Calculated properties

Task: estimate the DFT-r2SCAN result for Fe4BeSi4 [I4mm].
Answer: formation energy per atom -0.26 eV per atom

Task: estimate the r²SCAN+D3 result for PSF3 (thiophosphoryl fluoride) [#62].
Answer: formation energy per atom -2.11 eV per atom

In experiments on CoHf (Pm-3m), the formation enthalpy is -95 kJ/mol (experimental value quoted from Guo and Kleppa).
Q: What does r²SCAN+rVV10 give for CsCl-type CoHf?
A: The formation energy per atom is -0.42 eV per atom.

Task: estimate the DFT-PBE result for Be4BO4N [#160].
Answer: formation energy per atom -2.36 eV per atom

Q: What does DFT-r2SCAN give for RbAgH2 [I-42d]?
A: The formation energy per atom is -0.11 eV per atom.

Task: estimate the r²SCAN+rVV10 result for Rb3AsTe4 [I-43m].
Answer: formation energy per atom -0.74 eV per atom

Task: estimate the DFT-PBE result for Pb2AgBr5 [#15].
Answer: formation energy per atom -0.77 eV per atom

Task: estimate the r²SCAN+rVV10 result for In2Pb2Sb2Te3 [#166].
Answer: formation energy per atom -0.29 eV per atom

Task: estimate the DFT-r2SCAN result for ScMnTlSe3 [#160].
Answer: formation energy per atom -1.27 eV per atom

Q: What does DFT-r2SCAN give for Tb2Pd7Au7 [P222]?
A: The formation energy per atom is -0.48 eV per atom.

Task: estimate the DFT-r2SCAN result for BaZnGe [P63/mmc].
Answer: formation energy per atom -0.60 eV per atom

Experiment gives CdAu (phase not stated) a formation enthalpy of -9.28 kcal/mol, or -0.201 eV/atom (298.15 K).
Q: What does DFT-r2SCAN give for CdAu [#198]?
A: The formation energy per atom is -0.18 eV per atom.

Task: estimate the DFT-PBE result for AgAlO2 (silver aluminate) [#122].
Answer: formation energy per atom -1.86 eV per atom

When FeTi (Pm-3m) is measured, the formation enthalpy is -45 kJ/mol (at 298 K, by solution calorimetry).
Q: What does DFT-r2SCAN give for FeTi [#65]?
A: The formation energy per atom is -0.18 eV per atom.

Task: estimate the DFT-r2SCAN result for Mn4CuO8 [#8].
Answer: formation energy per atom -1.84 eV per atom

Task: estimate the DFT-PBE result for SrRuP [P213].
Answer: formation energy per atom -0.67 eV per atom